DFT results

- AuCuGaAl (Cmme), on the lattice of IrCuGaAl: HSE12s+SOC computed electronic band gap 0.00 eV
- Ba2Sr2CaO5 (Cm): HSE06 (remark: doubtful: the cell and its end members may not have kept one structure) E_mix (ref. Sr4CaO5 and Ba4CaO5, both I4/m) 22.10 meV per atom
- NiAs-type AlAs (P63/mmc), -2.4% biaxial strain parallel to (0001): r2SCAN strain along the (0001) plane normal 1.875 %
- Cu3Ni (R-3m): PBEsol+DMFT largest long-lived d-shell local moment in the paramagnetic state 0.209 μ_B, instantaneous d-shell moment (maximum over sites) 0.987 μ_B, mass enhancement factor 1.564
- Pd2Cd5Cu (Cmmm): PBEsol cell volume per atom 17.0 Å³/atom
- rock-salt ZnO (Fm-3m): HSE06 computed min. direct gap 3.959 eV [measured: ZnO (P63mc): band gap 3.2 eV (bulk)]
- FeSi (P6/mmm): PBEsol magnetic moment 0.57 Bohr magnetons per atom [measured: FeSi (phase not stated): saturation moment per atom 0.1 μB (5 K, disordered alloy, per Fe atom, magnetisation measurements)]
- BaZn2Ge2 (I4/mmm): PBEsol formation energy from the elements -0.43 eV/atom
- Y2ZnSb (Amm2): r2SCAN cell volume per atom 25.4 Å³/atom
- NaBrF2 (P63/mmc), uniaxial [0001] strain of -1.5%, laterally clamped: PBEsol ε(0) 6.2
- Ti3N (R-3c): vdW-DF3-opt2 cell volume per atom 13.6 Å³/atom
- AgCu (Pm-3m): HSE06 average DOS within approximately ±0.2 eV of the Fermi level 0.252 states/eV per atom, mean carrier speed at the Fermi energy 14.60 10⁵ m/s
- GeSi5C5Sn (P3m1), -0.8% biaxial strain in the (0001) plane: TM (remark: doubtful: the cell may not be fully relaxed) average DOS within approximately ±0.4 eV of the Fermi level 0.137 states/eV per atom, strain energy 3.107 meV per atom, ⟨σ∥⟩ (tension positive) -2.740 GPa
- Mg2PbSnS4 (Pmm2): HSE06 formation energy from the elements -0.96 eV/atom
- PtTe (R-3m), +1.6% biaxial (0001) strain at constant perpendicular cell length: r2SCAN+D3(BJ) (remark: without LO-TO splitting) highest phonon wavenumber at q = 0 (without LO–TO splitting) 172 cm^-1 [measured: PtTe (R-3m): highest zone-centre phonon 185.1 cm⁻¹ (film, Raman)]
- zincblende BAs, +0.8% axial strain in the [110] direction: HSE06 cell volume per atom 13.6 Å³/atom [measured: unstrained BAs (F-43m): volume 13.63 Å³/atom (diffraction)]